Formula & Symmetry & Case & Theory & Remark & Result & expt. \\
\hline
Ta3O7F & Cmmm & S substituting for O (site 3 of 3), 7.14% S & GGA-PBEsol & - & computed largest energy gap near the Fermi level 1.657 eV; computed occupied-unoccupied gap 1.657 eV & - \\
WMoAl2N4 & P3m1 & substitutional B impurity at the N site (BN) (next to 4 Al), site fraction 1/16 & r2SCAN meta-GGA & - & cell parameter a 3.040 Å; length of lattice vector c 11.38 Å; average of the 4 shortest interatomic distances from the doping site 1.993 Å; change in average atomic volume 2.313 % & - \\
ordered Hf0.5Zr0.5N & Pmmn & - & MACE-MPA-0 (machine-learned potential) & - & E_f -1.75 eV/atom & - \\
Ba2Ta15O32 & R-3 & - & r2SCAN meta-GGA & - & elastic stiffness c33 206.8 GPa; elastic stiffness c44 78.40 GPa; Poisson's ratio from the Hill-averaged bulk and shear moduli 0.272; polycrystalline longitudinal sound velocity 5.202 km/s; polycrystalline transverse sound velocity 2.913 km/s; Debye temperature from elastic constants 413.0 K & - \\
CdHgZn2Se4 & P1 & substitutional Cu impurity at the Zn site (CuZn) (site 2 of 2), site fraction 1/8 & HSE06 hybrid DFT & doubtful: it includes the strain energy of another functional's geometry & substitution energy E_sub 2.01 eV & - \\
N2H3I3 & P21/m & Ge substituting for N (4-fold site), 1 in 8 & r2SCAN+rVV10 & doubtful & total spin magnetic moment of the cell 0.002 μB; maximum atom-resolved spin moment 0.000 μB & - \\
Mn7Fe9 & Pm-3m & Cr substituting for Fe (next to 8 Fe), 1 in 18 & SevenNet-l3i5 (machine-learned potential) & - & substitution energy E_sub 0.06 eV & - \\
CaCoSi & P4/nmm & (100) surface, 17.4 Å slab & GGA-PBEsol & - & DOS within ~0.2 eV of EF 0.710 states/eV per atom & - \\
InSb2S4Cl & C2/m & - & r2SCAN+D3(BJ) & - & mean atomic volume 24.2 Å³/atom & volume = 24.32 Å³/atom (293 K, diffraction) \\
zinc-blende CdTe & F-43m & Fe substituting for Cd, 1 in 16 & CAM-B3LYP & doubtful & computed largest energy gap near the Fermi level 3.990 eV & undoped CdTe (F-43m): band gap = 1.56 eV (0 K) \\
Cs2MnSe2 & Ibam & substitutional Sb impurity at the Se site (SbSe), site fraction 1/12 & GGA-PBEsol & not the ground state & total spin magnetic moment of the cell 29 μB; maximum atom-resolved spin moment 4.229 μB & - \\
Ca4Mg3 & R-3 & neutral Ca-on-Mg antisite, 28-atom cell, Ca-rich & r2SCAN meta-GGA & - & formation energy 0.26 eV & - \\
HfV2SnS8 & Pm & - & r2SCAN+D3(BJ) & - & magnetization M 0.17 μ_B/atom & - \\
Cs2PdS2 & Immm & (010) surface, 11.0 Å slab & DFT-LDA & - & ionization energy 3.70 eV & - \\
SrPd2InSi & P4/nmm & neutral Pd interstitial (Pd_i), 30-atom supercell, referenced to the pure elements & PET-OMat-S (machine-learned potential) & - & formation energy 0.75 eV & - \\
Os2B3 & P6_3/mmc & (10-10) surface, 10.1 Å slab & r2SCAN meta-GGA & - & work function Φ 5.20 eV & - \\
Ca2AsH & P4/nmm & - & GGA-PBEsol & - & conduction-band effective mass 0.57 m_0 & - \\
Ti5Co6Cu & Immm & - & GGA-PBEsol & - & Debye temperature from elastic constants 383.9 K & - \\
ordered Ba0.75Sr0.25 & Cmcm & (001) surface, 3.4 Å slab & HSE06 hybrid DFT & doubtful: it includes the strain energy of another functional's geometry & surface energy σ 0.34 J/m^2 & - \\
SrSeO4 & Cmcm & (001) surface, 11.3 Å slab & GGA-PBEsol & - & electron affinity (EA) 3.52 eV & - \\
CsTlO2 & R-3m & (11-20) surface, 3.5 Å slab & GGA-PBEsol & - & electron affinity (EA) 2.60 eV & - \\
In4HfSn2O12 & P1 & - & r2SCAN meta-GGA & - & mass density 7.642 g/cc; nearest-neighbor distance averaged over all atoms 2.073 Å; cell parameter a 6.200 Å; cell length b 6.238 Å; length of lattice vector c 6.278 Å; avg. distance from Sn to its 6 NNs 2.087 Å & - \\
Ba5Sr4 & I4/mmm & (100) surface, 7.2 Å slab & GGA-PBEsol & - & work function Φ 2.47 eV & - \\
Ti2Ni & I4/mcm & - & r2SCAN meta-GGA & - & DOS within ~0.2 eV of EF 1.342 states/eV per atom & - \\